Benchmark for L12 ScAl3

Shear modulus. Calculations give 77.82 GPa with r²SCAN+SOC, 68.82 GPa with PBE, 80 GPa with r2SCAN, 81.4 GPa with HSEsol, 81.8 GPa with LAK, 70.5 GPa with rev-vdW-DF2, 77.3 GPa with HSE06, 73.79 GPa with PBEsol, 80.7 GPa with PBE0, 61 GPa with vdW-DF2, 67.5 GPa with B3LYP, 91.4 GPa with HSE06+D3, 79.8 GPa with PBE+D3 and 79 GPa with LDA. In the lab it is 68 GPa (L1_2, 298 K) and 68.4 GPa (polycrystal, ultrasonic pulse echo).

Young's modulus. Calculations give 171 GPa with MS2, 167 GPa with rev-vdW-DF2, 167.9 GPa with vdW-DF-cx, 174.7 GPa with PBEsol, 159 GPa with revPBE, 157 GPa with RPBE, 169 GPa with vdW-DF3-opt2, 163.1 GPa with PBE, 158 GPa with optB88-vdW, 188 GPa with PBE0, 186 GPa with LDA, 92.76 GPa with SevenNet-l3i5 (machine-learned potential), 181 GPa with HSE06 and 186 GPa with r2SCAN. Measurements give 166 GPa (L1_2, 298 K) and 164.2 GPa (polycrystal, ultrasonic pulse echo).

Bulk modulus. Calculations give 84.5 GPa with optB88-vdW, 93.5 GPa with AM05, 94 GPa with r2SCAN, 81.7 GPa with PET-OMat, Reuss's bound at 300 K, on a structure that the potential relaxed and DFT didn't, 77.4 GPa with vdW-DF2, 93.98 GPa with r²SCAN+SOC, 92.2 GPa with HSE06, 91.92 GPa with PBEsol, 97.7 GPa with r²SCAN+D3, 94.5 GPa with PBE0, 90.1 GPa with BEEF-vdW, 96.7 GPa with LDA, 78.4 GPa with PET-MAD, Reuss's bound at 300 K, on a structure that the potential relaxed and DFT didn't and 86.8 GPa with PBE. Experiment gives 99 GPa (L1_2, 298 K) and 91.5 GPa (L12 ordered cubic, 298 K).